Calculations on four-layer hexagonal RuBaO3 (-1.5% biaxial strain parallel to (0001)) with PBEsol yield a strain-induced change in total energy of 5.190 meV atom⁻¹ and an average in-plane normal stress (+ tensile, − compressive) of -4.063 GPa.
With PBE+D3(BJ), we obtain for ordered Sn0.5Si0.5O2 in P2 (-1.6% biaxial strain parallel to (100)) a V/N of 13.5 Å3/atom.
Calculations on beta-PbO2 with PBE yield a V/N of 14.8 Å3/atom. Experimentally, PbO2 (P42/mnm) has a volume of 13.88 Å³/atom (diffraction).
Calculations on WS2 in P63/mmc (+3% biaxial strain parallel to (0001)) with PBE+D3(BJ) yield a V/N of 18.3 Å3/atom. As measured, unstrained WS2 (P63/mmc) has a volume of 17.68 Å³/atom (diffraction).
With LAK, we obtain for SnSiTe in P4/nmm (+2.4% biaxial strain parallel to (001)) a mean density of states in a window of roughly ±0.2 eV centred on EF of 0.368 states/eV per atom.
With BLYP, we obtain for Cu3Ir3V2 in P-4m2 (remark: doubtful: it includes the strain energy of another functional's geometry) a formation energy from the elements of -0.12 eV/atom.
With PBE, we obtain for GaCuS2 in P3m1 (+2% biaxial strain parallel to (0001)) a theoretical VBM–CBM gap of 0.00 eV. Experiment gives unstrained GaCuS2 (chalcopyrite, I-42d) a band gap of 2.38 eV (298 K).
Calculations on Al2YN3 in P3m1 with revPBE yield a theoretical VBM–CBM gap of 2.28 eV.
With r2SCAN, we obtain for a sheet of As6SSe4Te4 (remark: doubtful) a CBM depth below vacuum of 4.30 eV.
Calculations on Sc2LuAlO6 in P-6m2 with PET-OMat-S (machine-learned potential) yield a V/N of 12.2 Å3/atom.
Calculations on TiBiFe2O6 in R3 with CHGNet 0.3.0 (machine-learned potential) yield a second-order elastic constant C44 of 29.96 GPa, a VRH Poisson's ratio of 0.359, a polycrystalline longitudinal elastic wave velocity vl of 4.980 km/s, a vt (polycrystal) of 2.337 km/s and a Debye temperature derived from elastic moduli of 340.8 K.
Calculations on zinc-blende Si0.5Ge0.5 with GFN1-xTB (tight binding) yield a theoretical VBM–CBM gap of 0.34 eV. As measured, Si0.5Ge0.5 (alloy, amorphous) has an optical gap of 1.43 eV (film, hydrogenated a-Si,Ge:H, about 50 at.% Ge, magnetron sputtered, Tauc plot).
With PBE, we obtain for MnYAs in Cmcm a V/N of 19.9 Å3/atom.
With PBEsol, we obtain for InLi2Sb in P4/mmm (+2.4% (001) biaxial strain, out-of-plane dimension fixed) a theoretical VBM–CBM gap of 0.00 eV.
Calculations on Li2O in Fm-3m (+1.2% biaxial strain in the (001) plane) with SevenNet-l3i5 (machine-learned potential) yield a strain-induced change in total energy of 1.506 meV atom⁻¹ and an average in-plane normal stress (+ tensile, − compressive) of 2.355 GPa.
Calculations on Ta2NbSi6 in C222 (+2.4% biaxial strain in the (001) plane) with PBE yield an a of 4.922 Å, a length of lattice vector b of 8.529 Å, a length of lattice vector c of 6.549 Å, a ρ of 7.529 g/cc, an average nearest-neighbor distance ⟨dNN⟩ of 2.585 Å and a minimum first-shell coordination distance d_min of Nb of 2.621 Å.
With optB88-vdW, we obtain for CoPtSi2 in P4/mmm a mean density of states in a window of roughly ±0.2 eV centred on EF of 0.598 states/eV per atom and an average Fermi velocity of 5.230 10⁵ m/s.
With EAM (force field), we obtain for hcp Ru in P63/mmc (at 4 GPa) a V/N of 13.5 Å3/atom. Measurements on Ru (P63/mmc) at ambient pressure find a volume of 13.55 Å³/atom (diffraction).
Calculations on GeSi5N8 in I-4 (+2% biaxial strain in the (110) plane) with PBE yield a V/N of 10.3 Å3/atom.
Calculations on rhombohedral Bi2Se3 in R-3m with MACE-MPA-0+D3(BJ) (machine-learned potential) yield a V/N of 28.3 Å3/atom. When it is measured, the volume is 28.38 Å³/atom (diffraction).
Calculations on HfSn3Se8 in Cmmm (at 2 GPa) with PBEsol yield an a of 10.24 Å, a length of lattice vector b of 11.14 Å, a length of lattice vector c of 5.142 Å, a ρ of 6.606 g/cc, an average nearest-neighbor distance ⟨dNN⟩ of 2.768 Å and a minimum first-shell coordination distance d_min of Se of 2.607 Å.
With RPBE, we obtain for BiNbO4 in I-4m2 (at 20 GPa) a theoretical VBM–CBM gap of 0.55 eV. Experiment gives BiNbO4 (phase not stated) at ambient pressure a band gap of 3.5 eV.
Calculations on TiSi2NbC4 in P3m1 (-0.8% biaxial strain in the (0001) plane) with PET-OMAD-S (machine-learned potential) yield a V/N of 11.8 Å3/atom.
Calculations on CdCl2 in R-3m (-1% biaxial strain in the (0001) plane) with HSE06@PBE yield a theoretical VBM–CBM gap of 4.82 eV. Experiment gives unstrained CdCl2 (R-3m) a band gap of 6.4 eV (single crystal, near-normal-incidence reflectance).